Computed values

a learned potential, on a structure that the potential relaxed and DFT didn't run on CoTa2O6 [Pbca] finished: MLIP-relaxed volume (no DFT relaxation) = 11.74 Å³/atom, ΔE_f with both energy and relaxation from an ML potential instead of DFT = -2.714 eV atom⁻¹, ML-potential decomposition energy (negative if stable, structure relaxed by the potential and not by DFT) = 22 meV atom⁻¹ [observed: CoTa2O6 (P42/mnm): volume 11.43 Å³/atom (diffraction)]
DFT-r2SCAN run on KOCN [R3m, no. 160] finished: formation enthalpy = -1.07 eV atom⁻¹
r²SCAN+rVV10 run on BaCuTeF [P4/nmm, no. 129] finished: ρ = 6.40 g/cc, decomposition energy ΔE_d (compound minus competing phases) = -30 meV atom⁻¹, cohesive energy = 4.60 eV atom⁻¹
r²SCAN+rVV10 run on BaZnGeF₆ [P2₁/m, no. 11] finished: formation enthalpy = -3.02 eV atom⁻¹